[HSE06] Cs6RbKAg4P4 (Cm, #8) (remark: doubtful): conduction-band effective mass = 0.45 m₀
[r2SCAN] Ge4SiC (P3m1, #156), -3% biaxial strain parallel to (0001): average DOS within approximately ±0.2 eV of the Fermi level = 0.143 states/eV per atom, strain-induced change in total energy = 21.59 meV/atom, mean biaxial stress (tension positive) = -6.112 GPa
[PBEsol] Ca2CrSbO6 (C2/m, #12), spiral order, spins rotating in 120° steps: total magnetic moment per atom = 0.00 Bohr magnetons per atom; vs observed: Ca2CrSbO6 (P21/c): saturation moment per atom = 0.236 μB (powder, 5 K, magnetometry)
[r²SCAN-L] tetragonal Cr2B, pressurized to 3 GPa: average DOS within approximately ±0.2 eV of the Fermi level = 0.822 states/eV per atom
[rVV10] C28H32HgO9 (C2, #5): lowest zone-center optical phonon frequency (negative if imaginary) = 25.46 1/cm
[PBEsol] Si6Sn5 (C2/c, #15): average distance from the Si site to its first coordination shell = 2.990 Å
[PBEsol] Co4PdMn (Cm, #8) (remark: doubtful): average DOS within approximately ±0.2 eV of the Fermi level = 1.329 states/eV per atom, near-EF spin polarization = -29.99 %, maximum local spin moment = 1.771 μB
[HSE06+D3(BJ)] C4H5NO4S (P-1, #2), +1% biaxial strain parallel to (100): calculated E_gap = 4.84 eV
[rVV10] C9H7Sb3 (P-1): volume = 13.0 Å^3/atom
[OFR2] Ba2SiSSe3 (P21/m): calculated E_gap = 2.58 eV
[PET-MAD-S 1.6+D3(BJ) (machine-learned potential)] C22H4F8O2 (P-1): lowest zone-center optical phonon frequency (negative if imaginary) = 35.77 1/cm
[HISS] UCd2P2O10 (C2/m, #12): volume = 14.4 Å^3/atom
[PBEsol] KNi2IO6 (R3, #146) (remark: not the ground state; doubtful: the run may have ended in a false, metastable or unconverged electronic or spin state): total magnetic moment per atom = 0.39 Bohr magnetons per atom
[mTASK] PbTeWO6 (P3, #143) (remark: doubtful): hole conductivity effective mass (directional harmonic mean) = 1.760 m₀
[optB88-vdW] IrSn (R-3m, #166) (remark: doubtful: it includes the strain energy of another functional's geometry): energy relative to the P63/mmc phase = 336.6 meV/atom
[SevenNet-l3i5 (machine-learned potential)] ZrVNbSb (I4/mmm, #139) (remark: without LO-TO splitting): highest Γ-point phonon frequency = 283 1/cm
[HSE06] K2AuCuSe2 (C2/m, #12), +1.5% biaxial strain parallel to (010): calculated E_gap = 2.38 eV
[Stillinger-Weber (force field)] Cd6STe5 (P3m1, #156): volume = 32.3 Å^3/atom
[PET-MAD-S 1.6 (machine-learned potential)] Hf3MoN3 (R3m) (remark: without LO-TO splitting): highest Γ-point phonon frequency = 539 1/cm
[MACE-MPA-0 (machine-learned potential)] CoPdO3 (R3c, #161), R3 site ordering, fraction of unlike pairs = 100%: configurational energy (R-3 ordering taken as zero) = 23.37 meV/atom
[LDA] CsCl-type CoGa, +3.6% uniaxial strain parallel to [001]: volume = 11.2 Å^3/atom; vs observed: unstrained CoGa (Pm-3m): volume = 11.92 Å³/atom (diffraction)
[MACE-MPA-0 (machine-learned potential)] KBaTa2O6 (Fm-3m, #225): G_Hill = 93.18 GPa, aggregate Young's modulus Y (VRH) = 236.0 GPa, second-order elastic constant C11 = 326.6 GPa, second-order elastic constant C12 = 89.36 GPa, second-order elastic constant C44 = 79.23 GPa, νH = 0.267
[LDA] B8 MgTe: conduction-band effective mass = 0.28 m₀
[HSE06] Rb2Na2Ag2SbP (Pm, #6): calculated E_gap = 1.28 eV
[HSE06] SrGeSb2O8 (C2/m, #12): calculated Eg (direct) = 3.585 eV
[r2SCAN] RbRaF6 (P3): calculated density = 5.027 g cm⁻³, average nearest-neighbor distance = 2.187 Å, unit cell dimension a = 7.331 Å, length of lattice vector c = 9.059 Å
[r²SCAN+rVV10] ReMo2Se4Te2 (P3m1, #156): average DOS within approximately ±0.2 eV of the Fermi level = 0.251 states/eV per atom, near-EF spin polarization = 64.89 %
[PBEsol] Y4Zn4AlPb (P4/m, #83): average DOS within approximately ±0.2 eV of the Fermi level = 0.673 states/eV per atom
[LDA] FeBr3 (R-3, #148): calculated Eg (direct) = 0.427 eV
[r²SCAN+D4] C4H8N2O2Te (P-1): hole conductivity effective mass (directional harmonic mean) = 2.342 m₀
[r2SCAN] NiAg4Al5 (P3m1, #156): calculated E_gap = 0.00 eV
[HSE06] InAl3STe5 (Cm, #8), pressurized to 4.5 GPa (remark: doubtful): conduction-band effective mass = 0.24 m₀